compound	symmetry	case	functional	remark	result	measured
Sr2ZnMoO6	I4/m	-	hybrid DFT (HSE06)	-	calculated band gap 3.80 eV	band gap = 2.7 eV (powder, diffuse reflectance)
YBrF2	R-3m	-	DFT (r2SCAN)	-	net magnetic moment 0.00 μB per atom	-
cubic Ta2N3(110) surface	-	-	DFT (r2SCAN)	-	surface energy 1.25 J/m²	-
K2NaInP2	Ibam	-	DFT (r2SCAN)	-	electronic permittivity by r2SCAN 5.85	-
V3GaN(001) surface	Cmcm	-	DFT (r2SCAN)	-	surface energy 2.29 J/m²	-
PrCoGe	P4/nmm	-	DFT (r2SCAN)	-	density 7.36 g/cm³; energy above competing phases 33 meV/atom; states at Fermi level 0.31 per eV per atom	-
PbZr7O16	P1	-	DFT (r2SCAN)	-	formation energy -3.37 eV per atom	-
TeSO4	Cc	-	G0W0 with the Bethe-Salpeter equation (from r2SCAN)	-	energy of the lowest direct exciton by G0W0 and the Bethe-Salpeter equation 4.69 eV; calculated binding energy of the exciton that the optical gap counts 0.62 eV	-
DyGaAl	P-6m2	-	DFT (r2SCAN)	-	bulk modulus 80 GPa	-
Ti2Pd2Pt	Cmcm	-	DFT (r2SCAN)	-	adsorption energy of OH by r2SCAN -2.07 eV	-
MnFe4In	P-1	-	DFT (r2SCAN)	-	calculated band gap 0.00 eV	-
ordered CdTe0.25Se0.75	Pmm2	-	hybrid DFT (HSE06)	-	calculated least direct gap 1.24 eV; calculated band gap with spin-orbit coupling 1.10 eV	-
LiCuGa2Te4	I-4	-	hybrid DFT (HSE06)	-	volume 28.6 Å³ per atom	-
LaTa2Ir2(105) surface	I4/mmm	-	DFT (r2SCAN)	-	work function 3.38 eV	-
Fe53Bi	R32	-	DFT (r2SCAN)	-	volume 12.5 Å³ per atom	-
AgSbSO2F6	P21/c	-	DFT (r2SCAN)	-	density 4.03 g/cm³; energy above competing phases 1 meV/atom; cohesive energy 3.67 eV/atom	-
Ba6Al2O8(O2)	I4/m	-	DD-RSH-CAM with spin-orbit coupling	-	calculated excess of the least direct gap over the band gap by DD-RSH-CAM 0.22 eV	-
Sn3WO6	C2/c	interstitial Cu atom (Cu_i)	the study of a defect (r2SCAN+rVV10, against HSE06's band edges)	-	defect's formation energy in mid-gap, under the growth that favours it 0.35 eV; interstitial's formation energy in mid-gap, from its element 0.32 eV	-
Er2SbCl2	P-3m1	-	r2SCAN+D4	4f levels left out	calculated band gap 0.00 eV	-
SrSiTeO6	P312	element: O, face: (0 0 1)	DFT (r2SCAN)	-	energy of a vacancy of O in a face 1.77 eV	-
MnPd12Cu6	R-3	-	DFT (r2SCAN)	-	formation energy -0.13 eV per atom	-
ordered Hf0.5Zr0.5	P-6m2	face: (0 0 1)	DFT (r2SCAN)	-	surface energy of the lowest termination of (001) 1.77 J/m²; work function of the lowest termination of (001) 4.36 eV	-
Ag2CdSnSeS3	Cm	-	hybrid DFT (HSE06)	-	calculated least direct gap 1.13 eV; calculated band gap with spin-orbit coupling 1.12 eV	-
MoZn7	Fm-3m	-	DFT (r2SCAN)	-	density 8.04 g/cm³; energy above competing phases 23 meV/atom; cohesive energy 2.01 eV/atom; states at Fermi level 0.27 per eV per atom	-
Fe4Ir3	C2/m	-	DFT (r2SCAN)	-	largest atomic moment 3.14 μB; magnetisation 1.80 T; size of the spin polarisation at Fermi level 30 %	-
pyrite-type magnesium ditelluride	Pa-3	neutral vacant Mg site (Va_Mg)	r2SCAN+rVV10	-	change of the net moment by a vacancy 0.00 μB	-
ditellurium pentoxide(001) surface	P2_1	-	r2SCAN+rVV10	-	ionization potential 7.38 eV	-
Zr3CoGe2	Pnma	-	DFT (r2SCAN)	-	largest atomic moment 0.86 μB; magnetisation 0.00 T; size of the spin polarisation at Fermi level 0.00 %; lead of parallel spins over the best other order -14 meV per magnetic atom	-
Fe8Al(5-4-13) surface	R-3	-	DFT (r2SCAN)	-	work function 4.07 eV	-
In7Te10	R32	P at the Te position (P_Te)	r2SCAN+rVV10, against HSE06's band edges	-	defect's donor level, below the conduction-band bottom 0.51 eV; defect's acceptor level, above the valence-band top 1.21 eV; defect's deepest level, from the nearer band edge 0.51 eV	-
2H-AuAlO2	P6_3/mmc	-	DFT (r2SCAN)	-	bulk modulus 195 GPa	-
geikielite (magnesium titanate)	-	-	DFT (r2SCAN)	-	depth of the self-trapped hole's level 1.94 eV; hole self-trapping energy 0.696 eV	-